DFT results

According to PET-OMAD-S (machine-learned potential), ScCu2Al [Fm-3m, no. 225] has a G_Hill of 45.16 GPa, an aggregate Young's modulus Y (VRH) of 118.8 GPa, an elastic constant C11 of 142.0 GPa, an elastic constant C12 of 89.67 GPa, an elastic constant C44 of 65.07 GPa and a ν_VRH of 0.315.
At the DFT (PBEsol) level, potassium iodide [Fm-3m, no. 225] shows a G_Hill of 6.25 GPa, an aggregate Young's modulus Y (VRH) of 16.10 GPa, an elastic constant C11 of 31.12 GPa, an elastic constant C12 of 3.47 GPa and an elastic constant C44 of 3.43 GPa. When KI (Fm-3m) is measured, the shear modulus is 6.21 GPa, the Young's modulus is 15.34 GPa (NaCl structure, polycrystal, 298 K, Voigt-Reuss-Hill average of single-crystal constants, from single-crystal elastic constants), the C11 is 27 GPa (single crystal, 298 K), the C12 is 4.3 GPa (cubic, single crystal, 298 K) and the C44 is 3.64 GPa (cubic, single crystal, 300 K).
According to PET-OMAD-S (machine-learned potential), 3R-calcium digermanide [R-3m, no. 166] has a G_Hill of 38.76 GPa, an aggregate Young's modulus Y (VRH) of 93.25 GPa, an elastic constant C11 of 101.4 GPa, an elastic constant C12 of 27.48 GPa, an elastic constant C13 of 25.60 GPa and an elastic constant C33 of 111.1 GPa.
According to PET-MAD-S 1.6 (machine-learned potential), HfZr2CN2 [P3m1, no. 156] has a G_Hill of 147.0 GPa, an aggregate Young's modulus Y (VRH) of 357.3 GPa, an elastic constant C11 of 397.8 GPa, an elastic constant C12 of 103.4 GPa, an elastic constant C13 of 128.2 GPa and an elastic constant C33 of 366.0 GPa.
At the PET-MAD-S 1.6 (machine-learned potential) level, HfWNb2N4 [P-6m2, no. 187] shows a G_Hill of 161.6 GPa, an aggregate Young's modulus Y (VRH) of 402.9 GPa, an elastic constant C11 of 493.7 GPa, an elastic constant C12 of 198.7 GPa, an elastic constant C13 of 117.5 GPa and an elastic constant C33 of 531.7 GPa.
At the GFN1-xTB (tight binding) level, ordered AlAs0.25P0.75 [P-43m, no. 215] shows a G_Hill of 35.77 GPa, an aggregate Young's modulus Y (VRH) of 91.63 GPa, a highest zone-center phonon frequency of the computed cell of 379.9 cm⁻¹, a mixing energy relative to AlAs and AlP in the F-43m structure of -21.68 meV/atom, a ν_VRH of 0.281 and an empirically estimated Vickers hardness of 5.401 GPa.
At the MACE-MPA-0 (machine-learned potential) level, Ni3Cu3Sn2 [P-6m2] shows a G_Hill of 49.58 GPa, an aggregate Young's modulus Y (VRH) of 131.9 GPa, an elastic constant C11 of 185.8 GPa, an elastic constant C12 of 93.57 GPa, an elastic constant C13 of 96.09 GPa and an elastic constant C33 of 224.6 GPa.
According to PET-OMAD-S (machine-learned potential), BaZn [R-3m, no. 166] has a G_Hill of 15.44 GPa, an aggregate Young's modulus Y (VRH) of 37.94 GPa, an elastic constant C11 of 45.35 GPa, an elastic constant C12 of 13.21 GPa, an elastic constant C13 of 11.27 GPa and an elastic constant C33 of 47.31 GPa.
At the DFT (PBE) level, ordered Zn0.5Hg0.5Se [P3m1, no. 156] shows a G_Hill of 17.84 GPa, an aggregate Young's modulus Y (VRH) of 47.60 GPa, an elastic constant C11 of 68.81 GPa, an elastic constant C12 of 37.07 GPa, an elastic constant C13 of 31.79 GPa and an elastic constant C33 of 93.32 GPa.
At the DFT (PBEsol) level, c-boron arsenide shows a G_Hill of 127.8 GPa, an aggregate Young's modulus Y (VRH) of 294.3 GPa, an elastic constant C11 of 276.6 GPa, an elastic constant C12 of 72.90 GPa and an elastic constant C44 of 148.7 GPa. As measured, it has a shear modulus of 128 GPa (zincblende, single crystal, averaged), a Young's modulus of 388 GPa (cubic, single crystal), a C11 of 285 GPa (zinc blende, single crystal, surface acoustic waves and picosecond ultrasonics), a C12 of 79.5 GPa (cubic, single crystal, 298 K) and a C44 of 173 GPa (single crystal, 295 K, picosecond interferometry).
At the PET-OMAD-S (machine-learned potential) level, layered hexagonal scandium nitride shows a G_Hill of 77.11 GPa, an aggregate Young's modulus Y (VRH) of 199.8 GPa, a highest zone-center phonon frequency of the computed cell of 620.4 cm⁻¹ and a ν_VRH of 0.296.
According to PET-OMAD-S (machine-learned potential), LaSnPb2 [P4/mmm, no. 123] has a G_Hill of 11.29 GPa, an aggregate Young's modulus Y (VRH) of 31.40 GPa, a highest zone-center phonon frequency of the computed cell of 116.4 cm⁻¹, a mixing energy relative to LaPb3 and LaSn3 in the Pm-3m structure of -0.602 meV/atom, a ν_VRH of 0.391 and an aggregate compressional wave velocity V_P of 2.543 km/s.
According to PET-OMAD-S (machine-learned potential), Heusler ZrCu2Al has a G_Hill of 38.74 GPa, an aggregate Young's modulus Y (VRH) of 105.5 GPa, an elastic constant C11 of 160.7 GPa, an elastic constant C12 of 110.4 GPa, an elastic constant C44 of 51.73 GPa and a ν_VRH of 0.362.
At the DFT (PBEsol) level, silver aluminum sulfide [P3m1, no. 156] (ε_[0001] = +0.75%, uniaxial) shows a G_Hill of 36.63 GPa, an aggregate Young's modulus Y (VRH) of 96.24 GPa, an elastic constant C11 of 135.6 GPa, an elastic constant C12 of 50.84 GPa and an elastic constant C13 of 54.97 GPa.
According to PET-OMAD-S (machine-learned potential), perovskite cesium cadmium fluoride has a G_Hill of 25.78 GPa, an aggregate Young's modulus Y (VRH) of 67.85 GPa, an elastic constant C11 of 109.6 GPa, an elastic constant C12 of 37.47 GPa, an elastic constant C44 of 20.54 GPa and a ν_VRH of 0.316. When it is measured, the shear modulus is 28.5 GPa (single crystal), the C11 is 107.8 GPa (elastic wave velocities), the C12 is 40.5 GPa (elastic wave velocities), the C44 is 25 GPa (elastic wave velocities) and the Poisson's ratio is 0.307 (perovskite (cubic), 298 K, Hill average from single-crystal constants, ultrasonic pulse).
At the PET-OMAD-S (machine-learned potential) level, 2H-germanium (under 1.5 GPa) shows a G_Hill of 43.11 GPa, an aggregate Young's modulus Y (VRH) of 108.6 GPa, an elastic constant C11 of 137.3 GPa, an elastic constant C12 of 49.34 GPa, an elastic constant C13 of 38.78 GPa and an elastic constant C33 of 149.4 GPa. As measured, Ge (Fd-3m) at ambient pressure has a shear modulus of 54.6 GPa and a Young's modulus of 138 GPa.
At the PET-OMAD-S (machine-learned potential) level, ZrTa2C3 [Immm] shows a G_Hill of 154.9 GPa, an aggregate Young's modulus Y (VRH) of 391.6 GPa, a ν_VRH of 0.264, an aggregate compressional wave velocity V_P of 6.388 km/s, a polycrystalline transverse sound velocity of 3.616 km/s and an elastic-constant Debye temperature T_D of 531.5 K.
According to DFT-LDA, GaB2As2Sb [I-4m2, no. 119] has a G_Hill of 75.48 GPa, an aggregate Young's modulus Y (VRH) of 182.7 GPa, an elastic constant C11 of 215.9 GPa, an elastic constant C12 of 27.93 GPa, an elastic constant C13 of 66.23 GPa and an elastic constant C33 of 195.1 GPa.
According to DFT (PBEsol), In2AlN3 [P-3m1, no. 164] has a G_Hill of 117.1 GPa, an aggregate Young's modulus Y (VRH) of 294.4 GPa, an elastic constant C11 of 365.9 GPa, an elastic constant C12 of 136.6 GPa and an elastic constant C13 of 96.99 GPa.
At the PET-OMat-S (machine-learned potential) level, Ti2ScN [P63/mmc] shows a G_Hill of 49.64 GPa, an aggregate Young's modulus Y (VRH) of 129.0 GPa, an elastic constant C11 of 204.5 GPa, an elastic constant C12 of 73.14 GPa, an elastic constant C13 of 49.32 GPa and an elastic constant C33 of 212.4 GPa.
At the r2SCAN meta-GGA level, RbO3Br [R3m] shows a G_Hill of 14.78 GPa, an aggregate Young's modulus Y (VRH) of 36.65 GPa, an elastic constant C11 of 48.04 GPa, an elastic constant C12 of 14.41 GPa and an elastic constant C13 of 15.15 GPa.
According to DFT (PBEsol), Sc2NiPdSb2 [P-4m2, no. 115] has a G_Hill of 59.85 GPa, an aggregate Young's modulus Y (VRH) of 152.6 GPa, a highest zone-center phonon frequency of the computed cell of 256.2 cm⁻¹, a mixing energy relative to ScNiSb and ScPdSb in the F-43m structure of 9.358 meV/atom, a ν_VRH of 0.275 and an aggregate compressional wave velocity V_P of 5.230 km/s.
At the PET-OMAD-S (machine-learned potential) level, CaNi2Ge2 [I4/mmm, no. 139] shows a G_Hill of 37.51 GPa, an aggregate Young's modulus Y (VRH) of 99.24 GPa, an elastic constant C11 of 161.4 GPa, an elastic constant C12 of 35.15 GPa, an elastic constant C13 of 76.90 GPa and an elastic constant C33 of 142.7 GPa.
At the PET-OMat-S+D3(BJ) (machine-learned potential) level, TiCoBi [F-43m, no. 216] shows a G_Hill of 65.67 GPa, an aggregate Young's modulus Y (VRH) of 169.6 GPa, an elastic constant C11 of 252.9 GPa, an elastic constant C12 of 76.78 GPa, an elastic constant C44 of 53.88 GPa and a ν_VRH of 0.291.
According to DFT (PBEsol), Al4AsN3 [P-43m] has a G_Hill of 68.79 GPa, an aggregate Young's modulus Y (VRH) of 178.5 GPa, a highest zone-center phonon frequency of the computed cell of 537.9 cm⁻¹, a mixing energy relative to AlAs and AlN in the F-43m structure of 364.3 meV/atom, a ν_VRH of 0.297 and an empirically estimated Vickers hardness of 10.39 GPa.
According to MACE-MPA-0 (machine-learned potential), ZrNbC2 [P-3m1, no. 164] has a G_Hill of 101.4 GPa, an aggregate Young's modulus Y (VRH) of 266.5 GPa, an elastic constant C11 of 356.2 GPa, an elastic constant C12 of 143.1 GPa, an elastic constant C13 of 173.9 GPa and an elastic constant C33 of 495.0 GPa. In experiments on Zr0.5Nb0.5C (alloy, Fm-3m), the Young's modulus is 451 GPa (before irradiation).
At the PET-OMat-S (machine-learned potential) level, TaVMoP3 [P3m1, no. 156] shows a G_Hill of 122.4 GPa, an aggregate Young's modulus Y (VRH) of 301.4 GPa, an elastic constant C11 of 281.5 GPa, an elastic constant C12 of 99.15 GPa, an elastic constant C13 of 139.3 GPa and an elastic constant C33 of 406.8 GPa.
According to DFT (PBEsol), Sr2Sn [Pnma, no. 62] has a G_Hill of 14.71 GPa, an aggregate Young's modulus Y (VRH) of 36.99 GPa, a ν_VRH of 0.258, an aggregate compressional wave velocity V_P of 3.184 km/s, a polycrystalline transverse sound velocity of 1.819 km/s and an elastic-constant Debye temperature T_D of 181.3 K.
At the PET-OMat-S (machine-learned potential) level, InCu2Sn [P-6m2] shows a G_Hill of 20.91 GPa, an aggregate Young's modulus Y (VRH) of 57.21 GPa, an elastic constant C11 of 90.53 GPa, an elastic constant C12 of 70.66 GPa, an elastic constant C13 of 51.80 GPa and an elastic constant C33 of 121.1 GPa.
At the PET-OMAD-S (machine-learned potential) level, RbK3Cl4 [Pm-3m] shows a G_Hill of 9.39 GPa, an aggregate Young's modulus Y (VRH) of 23.96 GPa, a highest zone-center phonon frequency of the computed cell of 150.7 cm⁻¹, a mixing energy relative to KCl and RbCl in the Fm-3m structure of 6.865 meV/atom, a ν_VRH of 0.275 and an aggregate compressional wave velocity V_P of 3.665 km/s. In experiments on K0.75Rb0.25Cl (alloy, rock salt, Fm-3m), the shear modulus is 8.75 GPa (300 K, Hill average from single-crystal constants, resonance), the Poisson's ratio is 0.284 (300 K, Hill average from single-crystal constants, resonance) and the longitudinal speed of sound is 3.615 km/s (300 K, Hill average from single-crystal constants, resonance).
According to PET-OMAD-S (machine-learned potential), w-boron nitride [P6_3mc, no. 186] has a G_Hill of 359.4 GPa, an aggregate Young's modulus Y (VRH) of 812.1 GPa, an elastic constant C11 of 879.0 GPa, an elastic constant C12 of 162.0 GPa, an elastic constant C13 of 50.46 GPa and an elastic constant C33 of 1007 GPa. Experimentally, BN (cubic (c-BN), F-43m) has a shear modulus of 405 GPa. Experimentally, BN (hexagonal, P63/mmc) has a Young's modulus of 33.9 GPa (ceramic, 297 K, hot-pressed, 97% BN, perpendicular to molding pressure).
According to PET-OMAD-S (machine-learned potential), Nb2FeRuSb2 [P-4m2] has a G_Hill of 68.30 GPa, an aggregate Young's modulus Y (VRH) of 181.0 GPa, a highest zone-center phonon frequency of the computed cell of 278.6 cm⁻¹, a mixing energy relative to NbFeSb and NbRuSb in the F-43m structure of 12.30 meV/atom, a ν_VRH of 0.325 and an aggregate compressional wave velocity V_P of 5.419 km/s.